Ni substituting for Fe (site 1 of 2) in Rb4K2Fe2O5 [Cm] (1 in 4) was studied in r2SCAN, where its calculated largest E_g near the Fermi energy equals 1.377 eV and its calculated energy separation between the highest filled and lowest empty states equals 1.377 eV. Se on the O site (Se_O) (6-fold site) in TiNaCsO3 [Cmcm] (on 1 of 24 sublattice sites) was studied in PBEsol, where its calculated largest E_g near the Fermi energy equals 2.971 eV and its calculated energy separation between the highest filled and lowest empty states equals 2.971 eV. Within mBEEF, a neutral Ti-on-Nb antisite defect (Ti_Nb) (6-fold site) in Nb2TiZnO8 [P2] (simulation box of 24 atoms) is found to have a calculated largest E_g near the Fermi energy of 1.974 eV and a calculated energy separation between the highest filled and lowest empty states of 0.990 eV. Within PBEsol, a neutral In vacancy (V_In) (site 3 of 5) in GaIn5P5As [Pmm2] (simulation box of 24 atoms) is found to have a calculated largest E_g near the Fermi energy of 0.392 eV and a calculated energy separation between the highest filled and lowest empty states of 0.000 eV. Measurements on undoped Cu2ThBa2S5 (C2/m) find a band gap of 1.86 eV (single crystal, single-crystal optical measurement). A neutral S vacancy (V_S) (site 3 of 3) in Cu2ThBa2S5 [C2/m] (simulation box of 30 atoms) was studied in DSH, where its calculated largest E_g near the Fermi energy equals 1.192 eV and its calculated energy separation between the highest filled and lowest empty states equals 1.192 eV. Pb4Mg3Se7 [C2/m] was studied in HSE06, where its calculated largest E_g near the Fermi energy equals 1.251 eV and its calculated energy separation between the highest filled and lowest empty states equals 1.251 eV. Within HSEsol, a neutral Se vacancy in YSeF [Pnma] (24-atom cell) is found to have a calculated largest E_g near the Fermi energy of 1.913 eV and a calculated energy separation between the highest filled and lowest empty states of 0.712 eV. S on the F site (S_F) (next to 1 Zn) in ZnFr2F4 [I4/mmm] (on 1 of 20 sublattice sites) was studied in PBEsol, where its calculated largest E_g near the Fermi energy equals 3.087 eV and its calculated energy separation between the highest filled and lowest empty states equals 0.000 eV. Within HSE06, a K dopant on a Rb site in ordered Cs1.5Rb0.5CuAs [Pm, #6] (1 in 4) is found to have a calculated largest E_g near the Fermi energy of 1.582 eV and a calculated energy separation between the highest filled and lowest empty states of 1.582 eV. When undoped CeO2 (Fm-3m) is measured, the band gap is 3.15 eV. A neutral O interstitial in ceria (CeO2) [Fm-3m] (48-atom cell) was studied in RS-DDH, where its calculated largest E_g near the Fermi energy equals 3.363 eV and its calculated energy separation between the highest filled and lowest empty states equals 3.363 eV. Measurements on CdAs2 (I4122) find a band gap of 1.0 eV (approximate value, crystalline). CdAs2 [I4122] was studied in r2SCAN+rVV10, where its calculated largest E_g near the Fermi energy equals 0.603 eV and its calculated energy separation between the highest filled and lowest empty states equals 0.603 eV. A neutral As-on-Mg antisite defect (As_Mg) (site 1 of 3) in CdMg3CsAs3 [Pmm2] (simulation box of 32 atoms) was studied in HSE06 (remark: doubtful), where its calculated largest E_g near the Fermi energy equals 0.385 eV.